Calculated properties

Ge₂BiSb₃Te₈ in Cm (uniaxially strained by +3% along [010]) was studied in r²SCAN, where its mean atomic volume equals 31 A^3/atom.

Within GGA-PBEsol, Na₂GeO₃ in Cmc2₁ ((001)-plane biaxial strain: +0.75%) is found to have a mean atomic volume of 14 A^3/atom. In experiments on unstrained Na2GeO3 (Cmc21), the volume is 13.83 Å³/atom (diffraction).

ordered Zr₀.₅Ti₀.₅Cu in Amm2 ((100)-plane biaxial strain: -1.6%) was studied in EAM (force field) (remark: doubtful: it relaxed to a cell whose proportions differ from the given one's by over 8%), where its mean atomic volume equals 15 A^3/atom.

Within PET-OMat-S (machine-learned potential), Li2CuAlAs2 in R3m (at 2.5 GPa) is found to have a mean atomic volume of 16 A^3/atom.

Zr4CN in P2/c was studied in GGA-PBE, where its mean atomic volume equals 17 A^3/atom.

zhangpeishanite (BaFCl) was studied in PET-OMAD-S (machine-learned potential), where its mean atomic volume equals 23 A^3/atom. In experiments on it, the volume is 23.25 Å³/atom (diffraction).

YLuSbBi in R3m was studied in GGA-PBE, where its mean atomic volume equals 30 A^3/atom.

Within SevenNet-l3i5 (machine-learned potential), SnSiC2 in P3m1 (P3m1 order with 12% unlike pairs) is found to have a mean atomic volume of 13 A^3/atom.

Within PBE+SOC, SrTiO3 in Amm2 is found to have a mean atomic volume of 12 A^3/atom. When SrTiO3 (Pm-3m) is measured, the volume is 11.91 Å³/atom (diffraction).

Au2AlPbO4 in P-6m2 (+2% biaxial strain in the (0001) plane) was studied in GGA-PBE, where its mean atomic volume equals 15 A^3/atom.

SrMgSi in P4/nmm was studied in GGA-PBEsol, where its mean atomic volume equals 25 A^3/atom.

Within GGA-PBEsol, Mn₃ZnN in Pm3̄m is found to have a mean atomic volume of 10 A^3/atom. In experiments on Mn3ZnN (Pm-3m), the volume is 11.88 Å³/atom (diffraction).

ordered LiI₀.₇₅Cl₀.₂₅ in Pm3̄m was studied in GGA-PBE, where its mean atomic volume equals 25 A^3/atom.

Within GGA-PBEsol, LiPt₆Pd in P4/mmm (uniaxially strained by -3% along [001]) is found to have a mean atomic volume of 14 A^3/atom.

Within GGA-PBE, Y₂Co₃Al₉ in Cmcm is found to have a mean atomic volume of 16 A^3/atom. Experiment gives it a volume of 15.83 Å³/atom (diffraction).

Within PET-OMat-S (machine-learned potential), LaAu in Cmcm is found to have a mean atomic volume of 28 A^3/atom.

Within SevenNet-0 (machine-learned potential), TiBiMn₂O₆ in R3 is found to have a mean atomic volume of 12 A^3/atom.

Ta₂MoHg in Fm3̄m (at 8 GPa) was studied in LDA, where its mean atomic volume equals 16 A^3/atom.

Within LDA, ScSbSe₃ in Pnma is found to have a mean atomic volume of 23 A^3/atom.

Within PBE+D3(BJ), InGa3S4 in P3m1 is found to have a mean atomic volume of 23 A^3/atom.

Within MACE-MPA-0 (machine-learned potential), Bi₃AlO₆ in R3 is found to have a mean atomic volume of 15 A^3/atom.

Within GGA-PBEsol, CaTaO3 in Pm-3m (-0.75% uniaxial strain along [110]) is found to have a mean atomic volume of 13 A^3/atom.

HfWGeSiO₈ in P1̄ was studied in LDA, where its mean atomic volume equals 10 A^3/atom.

Within rev-vdW-DF2, WTaSe2Te2 in P3m1 is found to have a mean atomic volume of 24 A^3/atom.